Simulation summary

formula & space group & case & functional & remark & result & expt. \\
\hline
trigonal BaSr$_{2}$F$_{6}$ & P$\bar{3}$m1 & - & r²SCAN & - & bulk modulus B$_{0}$ 69 GPa & - \\
hexagonal GdAuIn & P$\bar{6}$2m & - & r²SCAN & - & calculated band gap 0.00 eV & - \\
orthorhombic CsMn$_{2}$Te$_{2}$ & Fmmm & - & r²SCAN & - & D$_{calc}$ 5.29 g/cm³; energy relative to the most stable decomposition products 129 meV/atom; cohesive energy 3.08 eV atom⁻¹; density of states at the Fermi level 0.26 per eV per atom & - \\
monoclinic ZnMn$_{4}$O$_{8}$ & Cm & - & r2SCAN+U & - & V/N 10.4 A^3/atom & - \\
C14 Laves phase KPb$_{2}$ & - & - & r²SCAN & - & D$_{calc}$ 7.12 g/cm³; energy relative to the most stable decomposition products 13 meV/atom; cohesive energy 2.43 eV atom⁻¹; density of states at the Fermi level 0.39 per eV per atom & - \\
YPaO4 & I41/amd & - & HSE & - & calculated E$_{g}$ (direct) 4.70 eV & - \\
chalcopyrite ZnSnAs2 & I-42d & - & r²SCAN & - & V/N 25.3 A^3/atom & volume 25.04 Å³/atom (diffraction) \\
tetragonal Ba$_{3}$GeO$_{5}$ & I4/mcm & spin-unpolarized & r²SCAN & - & heat of formation -2.74 eV atom⁻¹ & - \\
triclinic C$_{6}$H$_{16}$P$_{2}$O$_{4}$ & P$\bar{1}$ & - & r2SCAN+rVV10 & - & heat of formation -0.38 eV atom⁻¹ & - \\
orthorhombic Hf$_{2}$Ni$_{2}$Sn & Pmn2$_{1}$ & - & r²SCAN & - & heat of formation -0.49 eV atom⁻¹ & - \\
monoclinic CsCu$_{3}$Se$_{2}$ & C2/m & - & r2SCAN+rVV10 & - & calculated band gap 0.53 eV & - \\
tetragonal Na$_{2}$ScAgBi$_{2}$ & P$\bar{4}$m2 & - & r2SCAN+rVV10 & - & net magnetization 0.00 μB per atom & - \\
cubic Tl$_{3}$BiSe$_{4}$ & I$\bar{4}$3m & - & r2SCAN+rVV10 & - & D$_{calc}$ 8.30 g/cm³; energy relative to the most stable decomposition products 167 meV/atom; cohesive energy 2.82 eV atom⁻¹; density of states at the Fermi level 0.63 per eV per atom & - \\
Ca2ZnAs2 & Cmc21 & - & HSE & - & calculated E$_{g}$ (direct) 1.62 eV; D$_{calc}$ 4.09 g/cm³; energy relative to the most stable decomposition products -76 meV/atom & - \\
orthorhombic MnNi$_{3}$Be$_{2}$ & Cmmm & - & r²SCAN & - & D$_{calc}$ 6.88 g/cm³; energy relative to the most stable decomposition products 111 meV/atom; cohesive energy 4.43 eV atom⁻¹; density of states at the Fermi level 0.31 per eV per atom & - \\
hexagonal CuAu(CN)$_{2}$ & P6/mmm & - & GGA-PBEsol & - & heat of formation 0.39 eV atom⁻¹ & - \\
SrCa3MnO5 & Cm & - & r2SCAN+U & - & net magnetization 0.00 μB per atom & - \\
hexagonal Li$_{3}$Yb$_{3}$BiSb$_{2}$ & P$\bar{6}$2m & - & r²SCAN & - & bulk modulus B$_{0}$ 40 GPa & - \\
monoclinic Cs$_{2}$GeTe$_{3}$ & C2/m & - & HSE & - & calculated band gap 1.33 eV & - \\
triclinic Tl$_{2}$YAuTe$_{3}$ & P$\bar{1}$ & - & r2SCAN+rVV10 & - & net magnetization 0.00 μB per atom & - \\
cubic KBF$_{4}$ & F$\bar{4}$3m & - & HSE & - & calculated E$_{g}$ (direct) 8.90 eV; D$_{calc}$ 1.10 g/cm³; energy relative to the most stable decomposition products 56 meV/atom & KBF4 (orthorhombic, Pnma): density 2.498 g/cm³ (293 K) \\
La2AgIn & Fm-3m & - & r²SCAN & the magnetic order is undecided & maximum atomic magnetic moment μ$_{max}$ 0.08 μB; magnetization 0.03 T; magnitude of the spin polarization at the Fermi level 44 %; magnetic energy difference ΔE = E$_{other}$ − E$_{FM}$ (lowest-energy other order) 2 meV per magnetic atom & - \\
hexagonal Li$_{3}$Ga$_{3}$SnGe$_{2}$ & P6$_{3}$mc & - & r²SCAN & - & V/N 18.3 A^3/atom & - \\
BaGaSiH & P-3m1 & - & r²SCAN & - & calculated E$_{g}$ (direct) 0.14 eV & - \\